* Ti5Si3C [P6_3/mcm]: r2SCAN plasma frequency 3.2 eV, Fermi velocity vF (rms) 0.31 ×10⁶ m/s, ħω_ln 19 meV, Allen–Dynes root-mean-square phonon frequency ω2 27 meV, λ⟨(ħω)²⟩ 450 meV², λ-weighted median phonon energy 17 meV
* GaPtTh [P-62m]: PBEsol + SOC Drude plasma frequency in the a direction 2.3 eV, plasma frequency ωp along c 3.3 eV
* Al5RhRu4 [P4/mmm]: r2SCAN plasma frequency 6.6 eV, Fermi velocity vF (rms) 0.57 ×10⁶ m/s, spin-summed Fermi-level DOS 0.67 per eV per atom, EPC constant λ 0.35, transport e-ph coupling strength (λtr) 0.37, phonon energy at 50% of the integrated transport EPC strength λtr 20 meV
* Ti3ZrSb2P2 [P3m1]: PBEsol + SOC plasma frequency 2.1 eV, Fermi velocity vF (rms) 0.31 ×10⁶ m/s, ħω_ln 23 meV, Allen–Dynes root-mean-square phonon frequency ω2 29 meV, λ⟨(ħω)²⟩ 110 meV², λ-weighted median phonon energy 26 meV
* Zn3YSi [I4mm]: r2SCAN Drude plasma frequency in the a direction 4.7 eV, plasma frequency ωp along c 2.9 eV
* RhSrGe3 [I4mm]: r2SCAN plasma frequency 4.2 eV, Fermi velocity vF (rms) 0.63 ×10⁶ m/s, spin-summed Fermi-level DOS 0.34 per eV per atom, EPC constant λ 0.45, transport e-ph coupling strength (λtr) 0.43, phonon energy at 50% of the integrated transport EPC strength λtr 14 meV
* La2BaTe3 [P-3m1]: PBEsol + SOC plasma frequency 3.0 eV, Fermi velocity vF (rms) 0.48 ×10⁶ m/s, spin-summed Fermi-level DOS 0.51 per eV per atom, EPC constant λ 0.28, transport e-ph coupling strength (λtr) 0.32, phonon energy at 50% of the integrated transport EPC strength λtr 10 meV
* InPt5As [P4/mmm]: PBEsol + SOC Drude plasma frequency in the a direction 2.6 eV, plasma frequency ωp along c 3.2 eV
* Ru3VY2 [P6_3/mmc]: r2SCAN plasma frequency 2.7 eV, Fermi velocity vF (rms) 0.29 ×10⁶ m/s, ħω_ln 13 meV, Allen–Dynes root-mean-square phonon frequency ω2 15 meV, λ⟨(ħω)²⟩ 190 meV², λ-weighted median phonon energy 13 meV
* YRu4P12 [Im-3]: r2SCAN plasma frequency 1.6 eV, Fermi velocity vF (rms) 0.22 ×10⁶ m/s, spin-summed Fermi-level DOS 0.32 per eV per atom, EPC constant λ 0.64, transport e-ph coupling strength (λtr) 0.69, phonon energy at 50% of the integrated transport EPC strength λtr 22 meV
* BaPt3Cu2 [P6/mmm]: PBEsol + SOC plasma frequency 3.0 eV, Fermi velocity vF (rms) 0.36 ×10⁶ m/s, ħω_ln 11 meV, Allen–Dynes root-mean-square phonon frequency ω2 13 meV, λ⟨(ħω)²⟩ 39 meV², λ-weighted median phonon energy 11 meV
* L10 IrNb: PBEsol + SOC plasma frequency 7.7 eV, Fermi velocity vF (rms) 0.65 ×10⁶ m/s, ħω_ln 12 meV, Allen–Dynes root-mean-square phonon frequency ω2 15 meV, λ⟨(ħω)²⟩ 200 meV², λ-weighted median phonon energy 13 meV
* rock-salt zirconium mononitride: r2SCAN plasma frequency 8.9 eV, Fermi velocity vF (rms) 1.06 ×10⁶ m/s, spin-summed Fermi-level DOS 0.32 per eV per atom, EPC constant λ 0.84, transport e-ph coupling strength (λtr) 1.14, phonon energy at 50% of the integrated transport EPC strength λtr 25 meV [lab value: electron–phonon coupling constant 0.67; ZrN (Fm-3m): plasma energy 7.66 eV (film, 295 K, Drude-Lorentz fit to published optical spectra)]
* Al5Au2Sr [Immm]: PBEsol + SOC plasma frequency 4.6 eV, Fermi velocity vF (rms) 0.73 ×10⁶ m/s, spin-summed Fermi-level DOS 0.29 per eV per atom, EPC constant λ 0.37, transport e-ph coupling strength (λtr) 0.35, phonon energy at 50% of the integrated transport EPC strength λtr 16 meV
* Al2Ni6Y3 [Im-3m]: r2SCAN plasma frequency 2.2 eV, Fermi velocity vF (rms) 0.24 ×10⁶ m/s, spin-summed Fermi-level DOS 0.51 per eV per atom, EPC constant λ 0.29, transport e-ph coupling strength (λtr) 0.27, phonon energy at 50% of the integrated transport EPC strength λtr 19 meV
* ScRuGe [P-62m]: r2SCAN Drude plasma frequency in the a direction 0.65 eV, plasma frequency ωp along c 4.9 eV
* In4Sb3Se [I-42m]: PBEsol + SOC Drude plasma frequency in the a direction 3.1 eV, plasma frequency ωp along c 2.5 eV
* AlHf4As [I422]: PBEsol + SOC Drude plasma frequency in the a direction 2.5 eV, plasma frequency ωp along c 3.3 eV
* In2Pd4LaSr [P-6m2]: r2SCAN plasma frequency 4.9 eV, Fermi velocity vF (rms) 0.69 ×10⁶ m/s, spin-summed Fermi-level DOS 0.45 per eV per atom, EPC constant λ 0.34, transport e-ph coupling strength (λtr) 0.35, phonon energy at 50% of the integrated transport EPC strength λtr 8.8 meV
* ThCr2Si2-type Co2ScSi2: r2SCAN plasma frequency 4.1 eV, Fermi velocity vF (rms) 0.47 ×10⁶ m/s, ħω_ln 27 meV, Allen–Dynes root-mean-square phonon frequency ω2 32 meV, λ⟨(ħω)²⟩ 210 meV², λ-weighted median phonon energy 25 meV
* Ti3VC4 [Cmmm]: r2SCAN plasma frequency 4.7 eV, Fermi velocity vF (rms) 0.53 ×10⁶ m/s, spin-summed Fermi-level DOS 0.29 per eV per atom, EPC constant λ 0.50, transport e-ph coupling strength (λtr) 0.61, phonon energy at 50% of the integrated transport EPC strength λtr 32 meV
* TiTaB2 [Amm2]: PBEsol + SOC plasma frequency 4.8 eV, Fermi velocity vF (rms) 0.49 ×10⁶ m/s, spin-summed Fermi-level DOS 0.40 per eV per atom, EPC constant λ 0.28, transport e-ph coupling strength (λtr) 0.30, phonon energy at 50% of the integrated transport EPC strength λtr 36 meV
* Zr6ON [R32]: r2SCAN plasma frequency 2.0 eV, Fermi velocity vF (rms) 0.19 ×10⁶ m/s, spin-summed Fermi-level DOS 0.76 per eV per atom, EPC constant λ 0.54, transport e-ph coupling strength (λtr) 0.52, phonon energy at 50% of the integrated transport EPC strength λtr 20 meV
* V3Co [Pm-3n]: r2SCAN plasma frequency 3.5 eV, Fermi velocity vF (rms) 0.35 ×10⁶ m/s, ħω_ln 26 meV, Allen–Dynes root-mean-square phonon frequency ω2 28 meV, λ⟨(ħω)²⟩ 210 meV², λ-weighted median phonon energy 26 meV